Simulation summary

formula; symmetry; system; method; remark; result; expt.
Y2AlSi; Amm2, #38; -; WC; -; volume 22.8 Å³/atom; -
FeAlSn; I4mm, #107; -; DFT (PBEsol); -; "lattice constant a 3.277 Å; lattice constant c 8.511 Å; density 7.324 g/cm³; mean distance to the nearest neighbour 2.604 Å"; -
Gd2AgZn; P4/mmm, #123; -2% equibiaxial strain in (001); r2SCAN meta-GGA; -; "density of states within about 0.2 eV of the Fermi level 0.759 states/eV per atom; mean Fermi velocity 3.353 10⁵ m/s; spin polarisation near the Fermi level 18.92 %; largest spin moment on one atom 6.969 μB; energy relative to the unstrained cell 5.132 meV/atom; mean in-plane stress, positive in tension -1.432 GPa"; -
YAg; Cmcm, #63; -; optB88-vdW; -; formation energy -0.33 eV/atom; YAg (Pm-3m): formation enthalpy = -53.6 kJ/mol
La3Zn4Si2; P-62m, #189; in the Sc3Zn4Si2 lattice; HSE06 hybrid DFT; -; "density of states within about 0.2 eV of the Fermi level 0.302 states/eV per atom; shear modulus (Hill average) 69.13 GPa; Young's modulus (Hill average) 183.7 GPa; elastic constant C11 219.8 GPa; elastic constant C12 124.4 GPa; elastic constant C13 170.7 GPa"; -
YAlTa2O8; P2, #3; -; r2SCAN meta-GGA; -; "hole mass (harmonic mean over directions) 1.960 m_e; median energy of the optical transitions 9.169 eV"; -
RbMnC3N3; Fm-3m, #225; -; MN15-L; -; "density of states within about 0.4 eV of the Fermi level 0.213 states/eV per atom; spin polarisation near the Fermi level -100 %; largest spin moment on one atom 1.778 μB"; -
CrCo8; I4/mmm, #139; ε_[100] = +0.8%, uniaxial; PBEsol+DMFT; -; "largest lasting moment of a d shell in the paramagnet 0.486 μB; largest instantaneous moment of a d shell 2.111 μB; mass enhancement of the quasiparticles 1.830"; -
HfTa2Ir3Zn6; Cmm2, #35; -; PET-OMat-S (machine-learned potential); -; "shear modulus (Hill average) 52.98 GPa; Young's modulus (Hill average) 140.4 GPa; Poisson's ratio (Hill average) 0.325; longitudinal speed of sound in a polycrystal 3.916 km/s; transverse speed of sound in a polycrystal 1.995 km/s; elastic Debye temperature 265.9 K"; -
LiBrF6; R-3m, #166; -; r2SCAN meta-GGA; -; hole mass (harmonic mean over directions) 3.726 m_e; -
Sn2Cd2S3Te; P4mm, #99; in the Pb2Cd2S3Te lattice; r2SCAN meta-GGA; -; "mean distance to the nearest neighbour 2.600 Å; mean distance from the Sn site to its 6 nearest neighbours 3.068 Å"; -
In5Ga3Se8; P3m1; -; rev-vdW-DF2; doubtful: the gap is so narrow that the bands may be inverted; hole mass (harmonic mean over directions) 0.111 m_e; -
Co3Al3Si; R-3m, #166; -; DFT (PBEsol); -; "density of states within about 0.2 eV of the Fermi level 0.616 states/eV per atom; spin polarisation near the Fermi level -7.29 %; shear modulus (Hill average) 95.54 GPa; Young's modulus (Hill average) 242.0 GPa; elastic constant C11 325.5 GPa; elastic constant C12 116.3 GPa"; -
Hf2ZrN2; R3m, #160; at a pressure of 5 GPa; DFT-LDA; -; volume 13.1 Å³/atom; -
Sr2Au2PAs; P-6m2, #187; -; DFT (PBEsol); -; formation energy -0.93 eV/atom; -
C19Cr2Fe3O19Sb2; P-1; -3% uniaxial strain along [010]; r2SCAN+rVV10; doubtful; hole mass (harmonic mean over directions) 3.926 m_e; -
Sr2Pb2Mg2P2BiSb; Cm, #8; -; vdW-DF3-opt1; doubtful: it includes the strain energy of another functional's geometry; formation energy -0.60 eV/atom; -
In4Al2P3Sb2As; R3; -0.75% biaxial strain in the (10-10) plane; PBEsol0; -; calculated smallest direct gap 1.114 eV; -
InCoI3; C2/m; -; r2SCAN+rVV10; -; mean distance from the Co site to its 4 nearest neighbours 2.581 Å; -
LuI3O9; P21/c, #14; -; revPBE0; -; calculated smallest direct gap 5.375 eV; -
In4N2PSb; Amm2, #38; -; HSE06 hybrid DFT; doubtful: it includes the strain energy of another functional's geometry; formation energy 0.18 eV/atom; -
TiAu4Zn3; I41/amd; -; SG4; -; volume 15.6 Å³/atom; -
Zr2TiGe6; C222, #21; -; PET-OMat-S (machine-learned potential); -; "shear modulus (Hill average) 65.94 GPa; Young's modulus (Hill average) 164.0 GPa; Poisson's ratio (Hill average) 0.244; longitudinal speed of sound in a polycrystal 5.299 km/s; transverse speed of sound in a polycrystal 3.085 km/s; elastic Debye temperature 390.7 K"; -
Li2ZnSn; F-43m, #216; -; RPA@r2SCAN; doubtful: it includes the strain energy of another functional's geometry; formation energy -0.36 eV/atom; -
Pd2AuTe6; P-31m, #162; -2.4% equibiaxial strain in (0001); r2SCAN+rVV10; doubtful; density of states within about 0.2 eV of the Fermi level 0.494 states/eV per atom; -
In2GaSe2S; P3m1, #156; -; r2SCAN+D3(BJ); -; electron effective mass 0.14 m_e; -
PuSe2 (plutonium diselenide); P4/nmm, #129; -; DFT-LDA; -; magnetic moment 1.64 μB/atom; -
La2Ni4CoSi3; P-4m2; -; SevenNet-l3i5 (machine-learned potential); -; "shear modulus (Hill average) 36.59 GPa; Young's modulus (Hill average) 99.24 GPa; elastic constant C11 165.1 GPa; elastic constant C12 73.07 GPa; elastic constant C13 101.7 GPa; elastic constant C33 153.6 GPa"; -
Sn3Ge7C6; R3m, #160; -; MACE-MPA-0 (machine-learned potential); -; volume 16.5 Å³/atom; -
SrAuO2; P4/mmm, #123; -; SevenNet-l3i5 (machine-learned potential); -; formation energy -1.41 eV/atom; -
K4Pb4As2SbP; Cm, #8; -; r2SCAN meta-GGA; -; hole mass (harmonic mean over directions) 0.479 m_e; -
ZrCrSe4; P2/m, #10; -; DFT-LDA; -; "density of states within about 0.2 eV of the Fermi level 0.446 states/eV per atom; spin polarisation near the Fermi level 63.54 %; largest spin moment on one atom 2.388 μB"; -